Computed values

Crystal	Symmetry	Case	Theory	Volume per atom [Å³/atom]	observed
B27 TiSi	-	+1.6% axial strain in the [010] direction	PET-OMat-S (machine-learned potential)	15.0	-
alpha-Si₃N₄	-	(0001)-plane biaxial strain: +1.2%	SevenNet-0+D3(BJ) (machine-learned potential)	10.7	unstrained Si3N4 (P31c): volume = 10.49 Å³/atom (diffraction)
GaP	R-3m	+2% biaxial strain in the (11-20) plane	AM05	21.3	unstrained GaP (F-43m): volume = 20.24 Å³/atom (diffraction)
monoclinic ordered Ta₀.₅Nb₀.₅As₀.₅P₀.₅	Pc	-	PET-OMat-S (machine-learned potential)	16.9	-
orthorhombic WP₂	Cmc2₁	(001)-plane biaxial strain: -1.2%	DFT (PBE)	14.7	unstrained WP2 (Cmc21): volume = 14.64 Å³/atom (diffraction)
In6PAs5	P3m1	-	DFT (PBEsol)	27.7	-
BaSrZrPbO6	F-43m	-	DFT (PBEsol)	14.8	-
orthorhombic Ag₃CuIn₈	C222	-	DFT (PBE)	22.6	-